First-principles data

Task: estimate the r²SCAN result for NaAsS2 [Cc].
Answer: lattice constant a 12.60 Å, b 5.761 Å and cell parameter along the c axis 5.632 Å

Q: What does r²SCAN give for LiIrSn4 [Fmmm]?
A: The lattice constant a is 9.357 Å, the b is 9.363 Å and the cell parameter along the c axis is 11.41 Å.

Task: estimate the HSE06 result for Ag2CdSiS2Se2 [Fmm2].
Answer: lattice constant a 7.959 Å, b 8.170 Å, cell parameter along the c axis 11.89 Å, crystallographic density D_x 4.966 g cm⁻³, average nearest-neighbor distance ⟨d_NN⟩ 2.339 Å and shortest interatomic distance 2.143 Å

Task: estimate the r²SCAN result for YbBi2O4I [P4/mmm].
Answer: lattice constant a 3.890 Å and cell parameter along the c axis 9.718 Å
Experimentally, it has a = 3.866, c = 9.505 Å (tetragonal P4/mmm, 30 K, time-of-flight neutron powder diffraction).